According to SevenNet-0 (machine-learned potential), TaMo8 (space group I4/mmm) (+1.5% biaxial strain in the (100) plane) has an atomic volume of 16.3 Å3/atom. According to PET-OMat-S (machine-learned potential), orthorhombic Na1 O3 Ta1 (space group Cmmm) has an atomic volume of 13.2 Å3/atom. Experiment gives Na1 O3 Ta1 (Pnma) a volume of 11.74 Å³/atom (diffraction). According to r²SCAN, monoclinic Ir1 Sb1 Se1 (space group P2_1/c) has an atomic volume of 20.9 Å3/atom. At the PBEsol level, tetragonal C1 Sc2 Sn1 Zn1 (space group P4/mmm) shows an atomic volume of 16.7 Å3/atom. According to SevenNet-l3i5 (machine-learned potential), Cu2MgGeS2Te2 (space group C2) has an atomic volume of 24.1 Å3/atom. According to PBEsol, orthorhombic Hf1 In4 Rh6 Ti1 (space group Amm2) ((001) biaxial strain, ε = -2%) has an atomic volume of 15.8 Å3/atom. According to r²SCAN+rVV10, tetragonal Fe2 Pt5 Zn1 (space group I4/mmm) (moments aligned ferromagnetically) has an atomic volume of 14.2 Å3/atom. At the PBEsol level, Bi2Ir2O7 pyrochlore (under uniaxial strain of +0.8% in the [111] direction) shows an atomic volume of 12.5 Å3/atom.